Simulation summary

At the DFT-r2SCAN level, CoNiGe2 (space group P4/mmm) shows an unscreened plasma frequency along c of 6.026 eV, a ρ_0λ averaged over transport directions of 10.06 10⁻¹⁶ Ω m², an in-plane ρλ product of 10.00 10⁻¹⁶ Ω m² and a ρλ figure of merit for c-axis transport of 10.18 10⁻¹⁶ Ω m². According to DFT-PBEsol, PtRhCu2 intermetallic (space group No. 119) (at the lattice parameters of PtAgCu2) has an unscreened plasma frequency along c of 3.398 eV, a ρ_0λ averaged over transport directions of 12.10 10⁻¹⁶ Ω m², an in-plane ρλ product of 11.43 10⁻¹⁶ Ω m² and a ρλ figure of merit for c-axis transport of 13.70 10⁻¹⁶ Ω m². According to DFT-PBEsol, WVC2 (space group P-6m2) has an unscreened plasma frequency along c of 7.589 eV, a ρ_0λ averaged over transport directions of 8.264 10⁻¹⁶ Ω m², an in-plane ρλ product of 14.11 10⁻¹⁶ Ω m², a ρλ figure of merit for c-axis transport of 4.520 10⁻¹⁶ Ω m², a Poisson's ratio (Hill) of 0.342 and a longitudinal sound velocity v_l (polycrystalline) of 6.661 km/s. At the DFT-PBEsol level, D022 TaAl3 (space group No. 139) (remark: doubtful) shows an unscreened plasma frequency along c of 2.056 eV. According to DFT-PBEsol, TiAgPt2 intermetallic (space group No. 187) (at the lattice parameters of TiAgAl2) has an unscreened plasma frequency along c of 3.116 eV, a ρ_0λ averaged over transport directions of 8.559 10⁻¹⁶ Ω m², an in-plane ρλ product of 6.613 10⁻¹⁶ Ω m² and a ρλ figure of merit for c-axis transport of 20.81 10⁻¹⁶ Ω m². At the DFT-PBE level, W (space group Im-3m) (-3% biaxial strain in the (001) plane, other dimensions held) shows an unscreened plasma frequency along c of 8.397 eV, a ρ_0λ averaged over transport directions of 7.020 10⁻¹⁶ Ω m², an in-plane ρλ product of 6.966 10⁻¹⁶ Ω m² and a ρλ figure of merit for c-axis transport of 7.129 10⁻¹⁶ Ω m². As measured, W (Im-3m) has a product of resistivity and mean free path of 10.1 10⁻¹⁶ Ω m² (film, by Fuchs' model, Fuchs-Sondheimer fit of resistivity against thickness). As measured, unstrained W (Im-3m) has a plasma energy of 6.41 eV (Drude fit by eye to infrared optical constants). At the DFT-r2SCAN level, MgAlSi (space group P4/nmm) (on the lattice of NaAlSi) (remark: doubtful) shows an unscreened plasma frequency along c of 5.377 eV.